r²SCAN+D4 predicts that Br2Se in R-3 has a formation enthalpy of 0.01 eV/atom. r²SCAN+rVV10 predicts that CdGaInTe4 in I-4 has a theoretical density of 5.64 g/cm3, a formation energy ΔEcp relative to the most competing phases of 9 meV per atom and a crystal binding energy relative to isolated atoms of 2.88 eV/atom. r2SCAN meta-GGA gives C2NZr3 in P63/mmc a net spin moment of 0.00 μ_B/atom. r2SCAN meta-GGA predicts that Cu4Zn3 in C2/m has a theoretical density of 8.69 g/cm3, a crystal binding energy relative to isolated atoms of 2.95 eV/atom and a N(EF) of 0.261 per eV per atom. r²SCAN+rVV10 gives Cs3Ru2Cl9 in P63/mmc a net spin moment of 0.00 μ_B/atom. r²SCAN+rVV10 gives ITeZr in F-43m a V/N of 32.4 Å3/atom. r2SCAN meta-GGA predicts that Co2InSe4 in P-42m has a theoretical density of 5.24 g/cm3, a formation energy ΔEcp relative to the most competing phases of 91 meV per atom, a crystal binding energy relative to isolated atoms of 3.51 eV/atom and a N(EF) of 0.33 per eV per atom. r2SCAN meta-GGA gives NaO6OsRb2 in Fmm2 a theoretical density of 5.17 g/cm3, a formation energy ΔEcp relative to the most competing phases of 35 meV per atom and a crystal binding energy relative to isolated atoms of 4.20 eV/atom. r2SCAN meta-GGA predicts that HfCu4Ga3 in P4/mmm has a B0 of 130 GPa. r2SCAN meta-GGA gives Cs2O3Sn2 in R-3m a r2SCAN electronic dielectric constant of 4.51. Experimentally, HLi3O4Te (P21/m) has a volume of 11.85 Å³/atom (293 K, diffraction). r²SCAN+rVV10 predicts that HLi3O4Te in P-3m1 has a V/N of 14.2 Å3/atom. r²SCAN+U gives CeBe3Ta4O12 in P-1 (remark: the magnetic order is undecided) a net spin moment of 0.00 μ_B/atom. HSE06 hybrid DFT predicts that AsErOZn in P4/nmm (remark: 4f levels left out) has a calculated Eg (direct) of 1.77 eV. r²SCAN+U+rVV10 gives Br4CrMn in P21212 a net spin moment of 0.00 μ_B/atom. r2SCAN meta-GGA gives FeMgRh2 in Fm-3m a V/N of 13.9 Å3/atom. r²SCAN+U predicts that AsFeO5V in C2/c has a net spin moment of 0.25 μ_B/atom. r2SCAN meta-GGA predicts that ScOs3B2 in P6/mmm has a V/N of 12.8 Å3/atom. In experiments on CaI2 (P-3m1), the formation enthalpy is -536.8 kJ/mol (298.15 K). vdW-DF3-opt2 gives CaI2 in P-3m1 a formation enthalpy of -1.66 eV/atom. As measured, CaCO3 (R-3c) has a density of 2.7 g/cm³ (298 K) and a cohesive energy of 5.916 eV per atom. r²SCAN+rVV10 predicts that calcite CaCO3 in R-3c has a theoretical density of 2.75 g/cm3, a formation energy ΔEcp relative to the most competing phases of 10 meV per atom and a crystal binding energy relative to isolated atoms of 6.17 eV/atom. In experiments on AuCs (Pm-3m), the density is 7.065 g/cm³ (CsCl type). r2SCAN meta-GGA gives CsCl-type AuCs in Pm-3m a theoretical density of 7.01 g/cm3 and a crystal binding energy relative to isolated atoms of 2.41 eV/atom. HSE06 hybrid DFT gives BaO4PbZr in Cm a calculated Eg (direct) of 3.27 eV, a theoretical density of 7.23 g/cm3 and a formation energy ΔEcp relative to the most competing phases of 123 meV per atom. HSE06 hybrid DFT predicts that CaHfF6 in Fm-3m has a calculated Eg (direct) of 9.53 eV. r2SCAN meta-GGA predicts that CaGe in Cmcm has a theoretical density of 3.80 g/cm3, a formation energy ΔEcp relative to the most competing phases of 18 meV per atom, a crystal binding energy relative to isolated atoms of 3.73 eV/atom and a N(EF) of 0.39 per eV per atom. HSEsol gives Br4Cs2Mg in Pnma a V/N of 39.3 Å3/atom. In experiments on C2K2 (C2/m), the volume is 32.07 Å³/atom (diffraction). r2SCAN meta-GGA gives C2K2 in Pnma a V/N of 23.8 Å3/atom. r²SCAN+rVV10 predicts that RbNaSe in P4/nmm has a net spin moment of 0.00 μ_B/atom. r2SCAN meta-GGA gives Pd2PtY in Cmcm an exothermicity of the N2 uptake reaction of 0.76 eV per molecule and a first-step N2 uptake by mass of 1.6 %. HSEsol predicts that Ca2InS4Y in C2/m has a formation enthalpy of -1.91 eV/atom. r2SCAN meta-GGA gives NaCuCoS2 in P3m1 a theoretical density of 4.05 g/cm3, a formation energy ΔEcp relative to the most competing phases of 5 meV per atom, a crystal binding energy relative to isolated atoms of 3.81 eV/atom and a N(EF) of 0.13 per eV per atom. HSE06 hybrid DFT gives SnP2Se3S3 in R3 a calculated band gap of 1.38 eV. Experiment gives InMo3Te3 (P63/m) a band gap of 0 eV (a metal, no gap). HSE06 hybrid DFT gives InMo3Te3 in P63/m a calculated band gap of 0.00 eV. r2SCAN meta-GGA predicts that Be5Fe7Si7 in I4mm has a V/N of 9.7 Å3/atom.